{"formula": "Cs5HF4", "sg": "C2/m", "xc": "r²SCAN+D3(BJ)-ATM+SOC", "calculated VBM–CBM gap [eV]": 3.86}
{"formula": "BaPb2", "sg": "Pnma, no. 62", "xc": "HISS", "remark": "doubtful: the gap is so narrow that the bands may be crossed or inverted", "calculated VBM–CBM gap [eV]": 0.14}
{"formula": "rhombohedral YOF", "sg": "R-3m", "xc": "HSE06", "calculated VBM–CBM gap [eV]": 6.65, "measured": "band gap 7.2 eV (powder)"}
{"formula": "MoS4Zr", "sg": "Pm, no. 6", "case": "+3% biaxial strain in the (001) plane", "xc": "HSE06+D3(BJ)", "calculated VBM–CBM gap [eV]": 0.00}
{"formula": "MgP2", "sg": "Pna21, no. 33", "xc": "DD-RSH-CAM", "calculated VBM–CBM gap [eV]": 2.22}
{"formula": "CdHg3Te4", "sg": "I-42m", "case": "at 2 GPa", "xc": "r²SCANh", "calculated VBM–CBM gap [eV]": 0.44}
{"formula": "S3Ti", "sg": "Cmcm, no. 63", "case": "+1.5% biaxial strain in the (010) plane", "xc": "r²SCAN+rVV10", "calculated VBM–CBM gap [eV]": 0.46, "measured": "unstrained S3Ti (P21/m): band gap 1.3 eV"}
{"formula": "Cu2TiZn", "sg": "Fm-3m, no. 225", "case": "on the lattice of ZrCu2Zn", "xc": "LDA", "calculated VBM–CBM gap [eV]": 0.00}
{"formula": "AgLiMgSe3SiTe", "sg": "P1, no. 1", "xc": "evGW0@PBEsol", "calculated VBM–CBM gap [eV]": 2.46}
{"formula": "BiBr6Li2Tl", "sg": "R-3, no. 148", "xc": "DD-r²SCANH", "calculated VBM–CBM gap [eV]": 4.74}
{"formula": "ordered MgS0.5Se0.25Te0.25", "sg": "R3m, no. 160", "xc": "SCAN", "calculated VBM–CBM gap [eV]": 1.94}
{"formula": "AgCdGaSe3", "sg": "Cm, no. 8", "xc": "evGW0@r²SCAN", "calculated VBM–CBM gap [eV]": 0.79}
{"formula": "rock-salt CdS", "case": "-0.5% uniaxial strain along [111]", "xc": "PBE0", "calculated VBM–CBM gap [eV]": 1.49, "measured": "unstrained CdS (phase not stated): band gap 2.42 eV (direct, bulk)"}
{"formula": "Zr2PtS6", "sg": "P-3m1", "case": "+2% uniaxial strain along [1-100]", "xc": "HSE06+D3", "calculated VBM–CBM gap [eV]": 1.30}
{"formula": "O7Sr2Ta2", "sg": "C2/m, no. 12", "case": "on the lattice of Ca2Ta2O7", "xc": "HSE06", "calculated VBM–CBM gap [eV]": 6.17, "measured": "unstrained O7Sr2Ta2 (Cmcm): band gap 4.6 eV"}
{"formula": "CrRh2", "sg": "P63/mmc, no. 194", "case": "+1% biaxial strain in the (11-20) plane", "xc": "PBEsol+DMFT", "calculated VBM–CBM gap [eV]": 0.00}
{"formula": "AgAlSe2", "sg": "P-4m2, no. 115", "case": "-1.2% biaxial strain in the (001) plane", "xc": "LDA", "calculated VBM–CBM gap [eV]": 0.86, "measured": "unstrained AgAlSe2 (I-42d): band gap 2.55 eV"}
{"formula": "Ca3O4Zn", "sg": "Cmmm, no. 65", "case": "-2.4% uniaxial strain along [001], other dimensions held", "xc": "HSE06", "calculated VBM–CBM gap [eV]": 4.77}
{"formula": "LiPbRhTi", "sg": "F-43m, no. 216", "xc": "HSE06", "calculated VBM–CBM gap [eV]": 1.45}
{"formula": "L12 AlNi3", "case": "+2.4% biaxial strain in the (110) plane", "xc": "HSE06", "calculated VBM–CBM gap [eV]": 0.00, "measured": "unstrained AlNi3 (Cu3Au type, Pm-3m): band gap 0 eV (a metal, no gap)"}
{"formula": "CCuS2W2", "sg": "P3m1, no. 156", "xc": "HSE12s", "calculated VBM–CBM gap [eV]": 0.00}
{"formula": "TaWS2Se2", "sg": "P3m1", "xc": "HSE06+D3(BJ)", "calculated VBM–CBM gap [eV]": 0.00}
{"formula": "P2O2Se", "sg": "I4/mmm", "xc": "r2SCAN", "calculated VBM–CBM gap [eV]": 0.00}
{"formula": "BrClCs2F4", "sg": "P2/m, no. 10", "xc": "DSH", "calculated VBM–CBM gap [eV]": 8.56}
{"formula": "IrMoNiZn", "sg": "I-4m2, no. 119", "case": "on the lattice of TaIrNiZn", "xc": "LDA", "calculated VBM–CBM gap [eV]": 0.00}
{"formula": "F6GaV", "sg": "R-3, no. 148", "case": "+1.5% biaxial strain in the (0001) plane", "xc": "HSE06", "calculated VBM–CBM gap [eV]": 3.70}
{"formula": "AgAlTa", "sg": "I4mm, no. 107", "case": "on the lattice of TaPtAl", "xc": "SOGGA", "calculated VBM–CBM gap [eV]": 0.00}
{"formula": "CsSe3Si", "sg": "P-1, no. 2", "xc": "BLYP", "calculated VBM–CBM gap [eV]": 1.61}
{"formula": "ordered CdS0.6Se0.4", "sg": "I-4m2, no. 119", "case": "-2% uniaxial strain along [001]", "xc": "DD-RSH-CAM", "calculated VBM–CBM gap [eV]": 2.21}
{"formula": "ordered YSc0.5In0.5N2", "sg": "Pmm2, no. 25", "case": "-3.6% uniaxial strain along [001], other dimensions held", "xc": "HSE06", "calculated VBM–CBM gap [eV]": 1.73}
{"formula": "BGaNSb", "sg": "P3m1, no. 156", "case": "+1.2% biaxial strain in the (0001) plane", "xc": "rSCAN", "calculated VBM–CBM gap [eV]": 0.00}
{"formula": "LuO6Sc3", "sg": "R-3, no. 148", "xc": "PBEsol0+SOC", "calculated VBM–CBM gap [eV]": 6.60}